DFT results

In the lab, unstrained Sb2WO6 (P-1) shows a volume of 14.04 Å³/atom (295 K, diffraction). Within MACE-MPA-0 (machine-learned potential), Sb₂WO₆ (No. 41) (biaxially strained by +3% in the (010) plane) (remark: doubtful: it relaxed to a cell whose proportions differ from the given one's by over 8%) is found to have a V/N of 15.4 Å^3/atom.
W2SSe3 (P-6m2) was studied in rev-vdW-DF2, where its computed E_gap equals 0.59 eV.
Within GGA-PBEsol, HfWCSi (No. 160) (biaxially strained by -2% in the (0001) plane) is found to have a lattice parameter along the a axis of 3.130 Å, a unit-cell parameter c of 19.50 Å, a crystal density of 12.12 g cm⁻³, a mean NN distance of 2.270 Å, a shortest center-to-vertex distance in the W coordination polyhedron of 2.118 Å and a longest W bond length in the first coordination shell of 2.118 Å.
Within GGA-PBE, K2As2SnS6 (P-3) (+1.5% uniaxial strain along [11-20]) is found to have an elastic strain energy of 1.015 meV per atom and a σ (uniaxial, tension positive) of 0.788 GPa.
β-Sn₃N₄ (biaxially strained by +1% in the (0001) plane) was studied in GGA-PBEsol, where its V/N equals 16.8 Å^3/atom.
Pb₂ZnI₆ (No. 156) (keeping the Pb₂CdI₆ lattice) was studied in PBE+D3(BJ), where its mean NN distance equals 3.138 Å and its average of the 6 shortest interatomic distances from the Zn site equals 2.964 Å.
Fe₂OSe (No. 166) was studied in GGA-PBEsol (remark: not the ground state), where its density of states N(E) averaged over approximately E_F ± 0.2 eV equals 0.869 states/eV per atom, its mean Fermi velocity ⟨v_F⟩ equals 2.298 10⁵ m/s, its spin polarisation in the vicinity of the Fermi level equals -43.11 % and its maximum site-projected spin moment equals 2.898 μB.
MgCu2-type SrAl₂ was studied in vdW-DF-cx, where its V/N equals 23.2 Å^3/atom.
TiCrCSi (No. 160) (keeping the TiMoCSi lattice) was studied in r2SCAN meta-GGA, where its mean NN distance equals 2.202 Å and its average of the 3 shortest interatomic distances from the Cr site equals 2.023 Å.
Experimentally, unstrained Ga2O3 (C2/m) has a volume of 10.44 Å³/atom (273 K, diffraction). corundum-type Ga₂O₃ (biaxially strained by -0.5% in the (112̄0) plane) was studied in GGA-PBE, where its V/N equals 10.0 Å^3/atom.
Within GGA-PBEsol, LuBa2Cu3O6 (P4/mmm) (+1% biaxial strain in the (110) plane) is found to have a density of states N(E) averaged over approximately E_F ± 0.4 eV of 0.396 states/eV per atom, an elastic strain energy of 1.687 meV per atom and an average in-plane normal stress (+ tensile, − compressive) of 1.773 GPa.
Within GGA-PBE, ZrN (P63/mmc) (-4.5% biaxial strain in the (0001) plane) is found to have a density of states N(E) averaged over approximately E_F ± 0.2 eV of 0.321 states/eV per atom, an elastic strain energy of 90.92 meV per atom and an average in-plane normal stress (+ tensile, − compressive) of -27.88 GPa.
As measured, ZnGeN2 (Pna21) has a band gap of 3.3 eV (approximate value). orthorhombic ZnGeN2 (Pna21) was studied in HSE06@PBE, where its computed min. direct gap equals 3.263 eV.
Within SCAN, NbSb₂ (No. 12) (biaxially strained by -1.2% in the (010) plane) (remark: doubtful) is found to have a density of states N(E) averaged over approximately E_F ± 0.2 eV of 0.151 states/eV per atom.
InGa₃Se₄ (No. 156) was studied in SevenNet-0+D3(BJ) (machine-learned potential), where its V/N equals 26.0 Å^3/atom.
Within rSCAN, Cs2SnF6 (P-3m1) is found to have a V/N of 19.0 Å^3/atom.